Simulation summary

Within LDA, In2GaSb2Bi (Imm2) (-4.5% uniaxial strain along [001], other dimensions held) is found to have a longitudinal stress in uniaxial tension (+) or compression (−) of -3.068 GPa.

Within PBEsol, the Al-Cu compound AlCu (Cmmm) is found to have a N(E) within ~0.2 eV of EF of 0.259 states/eV per atom and a mean carrier speed at the Fermi energy of 8.663 10⁵ m/s.

Within r²SCAN, gallium nitride (GaN) (R-3m) is found to have an atomic volume of 12.0 Å3/atom. Measurements on GaN (P63mc) find a volume of 11.52 Å³/atom (diffraction).

OsFe3B4 (osmium iron boride) (Pm) was studied in PBE, where its N(E) within ~0.2 eV of EF equals 0.717 states/eV per atom, its spin polarisation in the vicinity of the Fermi level equals -57.68 % and its largest atomic spin magnetic moment equals 1.656 μ_B.